First-principles data

Within RPBE, cubic zinc oxide in F-43m (+4.5% biaxial strain parallel to (111)) is found to have a volume of 13.5 Å³/atom. As measured, unstrained ZnO (P63mc) has a volume of 11.90 Å³/atom (293 K, diffraction).
tetragonal B₂AlP₂Sb in I-4m2 was studied in PBEsol (remark: without LO-TO splitting), where its highest zone-center phonon equals 648 cm-1.
Within r2SCAN, ZrWAlC in P-6m2 is found to have a resistivity from phonons at 300 K (in the basal plane) of 67.84 μΩ cm, a resistivity from phonons at 300 K (along c) of 145.9 μΩ cm and an electrons' mean free path at 300 K of 1.963 nm.
Within WC, rhombohedral calcium cyanamide in R-3m (-0.75% biaxial strain parallel to (0001)) is found to have a volume of 14.2 Å³/atom. In experiments on unstrained CaCN2 (R-3m), the volume is 14.54 Å³/atom (diffraction).